DFT results

| Crystal | Symmetry | System | Functional | Result | measured |
|---|---|---|---|---|---|
| Ga₂NAs | Pmn2₁ | - | PBEsol | volume 16 Å³/atom | - |
| Cu₃TaTe₃Se | R3m | - | PBEsol | theoretical band gap 1.0 eV | - |
| AgCuAl | P3m1 | neutral Ag_{Al}, 27-atom supercell, referenced to the pure elements | PBEsol | formation energy 0.4 eV | - |
| MnFeNi | P3m1 | - | MACE-MPA-0 (machine-learned potential) | bulk modulus 129 GPa | - |
| HfZrNbN₃ | P3m1 | - | r2SCAN | formation energy -1.7 eV/atom | - |
| ordered Zr₀.₅Ti₀.₅O₂ | P2/c | (001) slab, t_film = 10.2 Å | HSE06 | theoretical band gap 3.9 eV | bulk Zr0.5Ti0.5O2 (alloy, Pbcn): band gap 3.65 eV (diffuse reflectance at room temperature) |
| PtGa | - | (110) film, about 10 Å thick | PBEsol | lattice constant a 4.902 Å; lattice constant b 6.933 Å; mean distance to the nearest neighbour 2.522 Å; height between the outermost atoms 9.745 Å | - |
| Ge2SiC | P3m1 | (11-20) surface, 5.4 Å film | PBE | density of states within about 0.2 eV of the Fermi level 0.597 states/eV per atom | - |